Computed values

Within r²SCAN, rhombohedral Cd2Zn2SSe3 (R3m) is found to have a cell volume per atom of 24.8 Å³ per atom.
tetragonal WSe2O (P4/mmm) was studied in PET-OMAD-S (machine-learned potential), where its cell volume per atom equals 22.9 Å³ per atom.
trigonal ordered HgSe0.5Te0.5 (P3m1) (at p = 0.5 GPa) was studied in Stillinger-Weber (force field), where its cell volume per atom equals 30.5 Å³ per atom.
GdAgO2 (R-3m) was studied in GGA-PBEsol, where its cell volume per atom equals 16.8 Å³ per atom.
monoclinic InAlSe2Te (Cm) (biaxial ε∥ = +0.8%, (001) plane) was studied in r²SCAN+rVV10, where its cell volume per atom equals 26.4 Å³ per atom.
Within GGA-PBEsol, MgGa2SeS2Te (P1) is found to have a cell volume per atom of 24.9 Å³ per atom.
Within HSE, tetragonal AgCuSb (P4/nmm) is found to have a cell volume per atom of 19.0 Å³ per atom.
tetragonal CdSnSe2 (P4/mmm) was studied in rVV10, where its cell volume per atom equals 26.3 Å³ per atom.
In the lab, Nb (Im-3m) shows a volume of 18.56 Å³/atom (diffraction). Within r²SCAN, A15 Nb is found to have a cell volume per atom of 18.5 Å³ per atom.
Within GGA-PBEsol, monoclinic Sc2AlN3 (C2/c) is found to have a cell volume per atom of 10.3 Å³ per atom.
Within r²SCANh+SOC, monoclinic Rb2ThPbSeS3 (Pm) is found to have a cell volume per atom of 31.1 Å³ per atom.
Within rVV10, SeTe2 (P1) (-1% biaxial strain in the (001) plane) is found to have a cell volume per atom of 31.8 Å³ per atom.
Within vdW-DF2, cubic MnGa4 (Im-3m) (at p = 8 GPa) is found to have a cell volume per atom of 17.8 Å³ per atom.
rhombohedral AuSbF6 (R-3) was studied in HISS, where its cell volume per atom equals 19.6 Å³ per atom.
tetragonal LiNiBr4 (I-4) was studied in GGA-PBEsol, where its cell volume per atom equals 28.6 Å³ per atom.
Within SevenNet-l3i5 (machine-learned potential), orthorhombic MnCo4Tl2In (Pmmm) (remark: doubtful: it relaxed to a cell whose proportions differ from the given one's by over 8%) is found to have a cell volume per atom of 15.7 Å³ per atom.